Compound & Space group & System & Theory & Remark & Highest Γ-point phonon frequency [cm-1] & expt. \\
\hline
C40 CrSi2 & P6222 & +3% uniaxial strain along [11-20] & DFT-r2SCAN & without LO-TO splitting & 490 & CrSi2 (P6222): highest zone-centre phonon = 456 cm⁻¹ (the highest Raman-active mode, at 295 K, by Raman spectroscopy, on a single crystal) \\